Computed values

Task: estimate the RPBE result for orthorhombic lead fluoride (010) (5.8 Å thick).
Answer: electron affinity 1.56 eV

Q: What does DFT (PBE) give for ordered PbSn₂Se₁.₅Te₁.₅ (110) (P2/m, no. 10) (11.3 Å thick)?
A: The electron affinity is 4.29 eV.

Q: What does DFT (PBE) give for C1 N4 Si2 (010) (P2₁/m, no. 11) (5.5 Å thick)?
A: The electron affinity is 3.62 eV.

Q: What does DFT (r2SCAN) give for ordered Si₀.₅Sn₀.₅ (0001) (P6̄m2, no. 187) (H-terminated 20.9 Å slab)?
A: The electron affinity is 3.98 eV.

Task: estimate the DFT (PBE) result for a sheet of Ge3 Pb5 Se8 (remark: doubtful).
Answer: electron affinity 3.05 eV

Task: estimate the r2SCAN+D3(BJ) result for 3C-silicon carbide (110) (H-terminated 6.2 Å slab).
Answer: electron affinity 2.50 eV

Task: estimate the HSEsol result for ordered AlP₀.₅As₀.₅ (112̄0) (R3m, no. 160) (7.9 Å thick).
Answer: electron affinity 4.12 eV

Q: What does optB88-vdW give for the (010) surface of Ge2Sb2Te5 (Cm) (12.0 Å film)?
A: The electron affinity is 4.09 eV.

Task: estimate the RPBE result for the (100) surface of In2AlAs2Sb (Imm2) (4.4 Å film).
Answer: electron affinity 3.67 eV

Task: estimate the rVV10 result for a sheet of H2CrO2 (Cmc21) (2 layers) (remark: not the ground state).
Answer: electron affinity 2.62 eV

Q: What does DFT (PBEsol) give for ordered Cd₀.₆Zn₀.₄S₀.₆Se₀.₄ (112̄0) (R3m, no. 160) (6.1 Å thick)?
A: The electron affinity is 4.00 eV.

Task: estimate the WC result for the (001) surface of AgAsO2 (C2) (6.3 Å film).
Answer: electron affinity 2.92 eV

Task: estimate the PBE0@PBE result for Al2 As1 B1 P2 (100) (Imm2, no. 44) (5.5 Å thick).
Answer: electron affinity 4.58 eV

Task: estimate the HSE06@PBE result for a sheet of lead(II) oxide (PbO) (P4/nmm, no. 129) (4L).
Answer: electron affinity 2.56 eV

Task: estimate the DFT (PBE) result for a (110) film of ZnTe (about 9 Å thick, with Se for the outermost Te).
Answer: electron affinity 4.11 eV

Task: estimate the HSE06@PBE result for a sheet of Hf1 S1 Se1 (P3m1, no. 156) (2L).
Answer: electron affinity 4.69 eV

Q: What does DFT (r2SCAN) give for a sheet of Fe1 I4 Ni1 (P2₁/m, no. 11) (1 monolayer)?
A: The electron affinity is 4.98 eV.

Q: What does HSE06@PBE give for Ag1 P1 S3 (010) (C2/m, no. 12) (13.5 Å thick)?
A: The electron affinity is 3.58 eV.

Task: estimate the DFT (PBE) result for the (010) surface of HfZrO4 (P21/m) (5.4 Å film).
Answer: electron affinity 2.13 eV

Task: estimate the DFT (PBE) result for ordered Cd₀.₂Zn₀.₈Se (100) (I4̄m2, no. 119) (4.0 Å thick).
Answer: electron affinity 3.17 eV

Q: What does PBE+D3(BJ) give for a (0001) film of Si3N4 (about 7 Å thick, with P for the outermost N)?
A: The electron affinity is 4.30 eV.

Q: What does hybrid DFT (HSE06) give for the (110) surface plane of mercury telluride (HgTe) (F4̄3m, no. 216) (9.4 Å thick)?
A: The electron affinity is 4.19 eV.
Experimentally, HgTe (F-43m) has an electron affinity of 5.5 eV.

Q: What does HSE06@PBE give for a sheet of 2H-WTe2 (P63/mmc) (4 layers)?
A: The electron affinity is 3.45 eV.

Task: estimate the HSE06@PBE result for a sheet of InBr3 (C2/m) (1 layer).
Answer: electron affinity 4.06 eV

Q: What does DFT (PBE) give for the (110) surface plane of beryllium telluride (BeTe) (F4̄3m, no. 216) (11.9 Å thick)?
A: The electron affinity is 3.57 eV.

Q: What does hybrid DFT (HSE06) give for the (110) surface plane of gallium phosphide (GaP) (7.8 Å thick)?
A: The electron affinity is 3.85 eV.
Measurements on it find an electron affinity of 3.74 eV ((110) face, photoemission ionisation energy less the band gap).

Task: estimate the DFT (r2SCAN) result for a sheet of β-gallium(II) sulfide (P6₃/mmc, no. 194) (1 monolayer).
Answer: electron affinity 3.66 eV

Task: estimate the HSE06@PBE result for a sheet of yttrium oxychloride (YOCl).
Answer: electron affinity 1.73 eV

Task: estimate the r2SCAN+rVV10 result for a sheet of 2H-lead iodide (P3̄m1, no. 164) (4L).
Answer: electron affinity 3.78 eV

Task: estimate the DFT (PBEsol) result for a sheet of Al1 Ga1 In10 Te12 (remark: doubtful).
Answer: electron affinity 3.86 eV

Q: What does DFT-LDA give for the (010) surface of SrCaH4 (Pmc21) (20.8 Å film)?
A: The electron affinity is 1.42 eV.

Q: What does revPBE+D3 give for hexagonal lutetium oxide (0001) (11.5 Å thick)?
A: The electron affinity is 2.42 eV.
Experimentally, Lu2O3 (Ia-3) has an electron affinity of 2 eV.